* rhombohedral Cs₄MgAs₂Cl₁₂ [R3̄m], ε_biax = +0.5% in the (101̄0) plane: GGA-PBEsol (remark: doubtful) reciprocal of the direction-averaged inverse hole effective mass 1.892 m₀
* SrCaPt3O8 [R3m], -2.4% uniaxial strain along [11-20]: GGA-PBE volume per atom 14.0 A^3/atom
* CsCl-type SiRu [Pm-3m], +0.8% biaxial strain in the (001) plane: r²SCAN (remark: doubtful) density of electronic states g(E) within roughly 0.2 eV on either side of the Fermi level 0.109 states/eV per atom
* tetragonal Li₆NBr₃ [I4/m], uniaxial [100] strain of -4.5%, laterally clamped: HSE06@PBE theoretical direct band gap 3.592 eV
* orthorhombic FeCoPtNi [Pmmm]: GGA-PBEsol net magnetic moment μ 1.39 μ_B/atom; vs experiment: Fe0.25Co0.25Ni0.25Pt0.25 (alloy, Fm-3m): saturation moment per atom 1.464 μB (magnetization isotherm at 50 K)
* orthorhombic BaPbZr₂O₆ [Pmm2], ε_biax = +1.5% in the (100) plane: MACE-MPA-0 (machine-learned potential) volume per atom 15.6 A^3/atom
* Zr3N4 [I-43d]: GLLB-SC reciprocal of the direction-averaged inverse hole effective mass 1.540 m₀
* body-centered tetragonal tin [I4/mmm], under uniaxial strain of -3.6% in the [100] direction: AM05 density of electronic states g(E) within roughly 0.2 eV on either side of the Fermi level 0.530 states/eV per atom, mean carrier speed at the Fermi energy 15.40 10⁵ m/s, σ (uniaxial, tension positive) -0.713 GPa
* Sr2CaTi2O7 [I4mm], +0.75% shear strain between [001] and [110]: vdW-DF-C09 (remark: doubtful: the cells may differ in a second way, such as a distortion that only some of them made, so their differences needn't come from the stated change) theoretical direct band gap 2.225 eV
* tetragonal LaBiAl₂O₆ [P4₂/mcm]: GGA-PBEsol reciprocal of the direction-averaged inverse hole effective mass 1.028 m₀, highest zone-center phonon frequency of the computed cell 740.5 cm-1, E − E(I4̄2m ordering) 2.443 meV atom⁻¹
* BaMnAsCl [Cm], +2.4% biaxial strain in the (001) plane: LDA net magnetic moment μ 0.00 μ_B/atom
* trigonal Ti₇Pt₁₅Ni₆ [P3̄m1]: GGA-PBE heat of formation -0.75 eV atom⁻¹
* orthorhombic EuInAl₃ [Imma]: PBE+U net magnetic moment μ 0.00 μ_B/atom
* Cr2Tl [I4/mmm]: r²SCAN (remark: without LO-TO splitting) highest phonon wavenumber at q = 0 (without LO–TO splitting) 342 cm-1
* tetragonal Au₂ZnSnS₄ [I4̄2m]: rev-vdW-DF2 (remark: doubtful: it includes the strain energy of another functional's geometry) heat of formation -0.28 eV atom⁻¹
* orthorhombic ScCuOTe [Pmm2], ε_biax = +3% in the (001) plane: GGA-PBEsol volume per atom 18.2 A^3/atom
* tetragonal Pb₂ZrTaO₆ [P4/mmm], ε_biax = -0.75% in the (001) plane: r²SCAN strain along the (001) plane normal 0.486 %
* orthorhombic Cu₆SnPb [Pmm2]: optB88-vdW density of electronic states g(E) within roughly 0.2 eV on either side of the Fermi level 0.292 states/eV per atom
* MoO3, sheet, +0.5% biaxial strain in its plane: GGA-PBE electron affinity 6.53 eV
* BaCl2 [P-62m]: GGA-PBEsol lattice parameter along the a axis 7.978 Å, lattice constant c 4.582 Å, density ρ 4.107 g/cm³, average nearest-neighbor distance 3.108 Å, shortest Ba–neighbor distance in the first coordination shell 3.014 Å, distance from Ba to its farthest first-shell neighbor 3.326 Å; vs experiment: a = 8.113, c = 4.675 Å (hexagonal); BaCl2 (Pnma): density 3.86 g/cm³ (anhydrous)
* cubic cuprous selenide [Pn3̄m]: LDA c11 69.66 GPa, c12 67.10 GPa, c44 -2.20 GPa
* monoclinic Pb₃C₂Ge [P2₁]: revPBE+D3(BJ) (remark: doubtful: it includes the strain energy of another functional's geometry) heat of formation 1.16 eV atom⁻¹
* trigonal Sn₂S₃Se [P3m1], ε_biax = -0.5% in the (0001) plane: PBE+D3(BJ) strain along the (0001) plane normal 0.387 %
* orthorhombic stannous oxide [Cmc2₁], 2 GPa: rev-vdW-DF2 lattice parameter along the a axis 4.613 Å, lattice constant b 4.968 Å, lattice constant c 11.72 Å, density ρ 6.665 g/cm³, average nearest-neighbor distance 2.156 Å, shortest O–neighbor distance in the first coordination shell 2.156 Å; vs experiment: SnO (Cmc21): a = 5, b = 5.72, c = 11.12 Å (diffraction, on the paper's own axes); SnO (P4/nmm) at ambient pressure: density 6.45 g/cm³ (given as specific gravity)
* orthorhombic gadolinium niobate [Cmmm]: MACE-MPA-0 (machine-learned potential) heat of formation -3.09 eV atom⁻¹
* orthorhombic BaCaZr₂O₆ [Pmm2]: GGA-PBEsol Debye temperature derived from elastic moduli 485.1 K
* tetragonal Ti₄IrCu₃ [P4/mmm]: GGA-PBEsol heat of formation -0.28 eV atom⁻¹
* InGaSSe [Cm]: PBE+D3(BJ) lattice parameter along the a axis 11.03 Å, lattice constant b 3.878 Å, lattice constant c 4.622 Å, density ρ 5.290 g/cm³, average nearest-neighbor distance 2.449 Å, β angle of the conventional unit cell 110.1 deg
* tetragonal InSnTe₂ [P4/mmm], ε_biax = -0.5% in the (001) plane: r²SCAN theoretical VBM–CBM gap 0.00 eV
* Pt2Si3 [P63/mmc], -0.75% biaxial strain in the (0001) plane: revPBE density of electronic states g(E) within roughly 0.2 eV on either side of the Fermi level 0.307 states/eV per atom, E(ε) − E(0) 1.842 meV atom⁻¹, ⟨σ_∥⟩ (tension positive) -2.358 GPa
* Ba2SnTiO6 [P4mm], started as P4mm: r²SCAN volume per atom 13.6 A^3/atom
* rhombohedral IrCo [R3̄m], ε_biax = -2.25% in the (0001) plane: GGA-PBE (remark: not the ground state) volume per atom 12.5 A^3/atom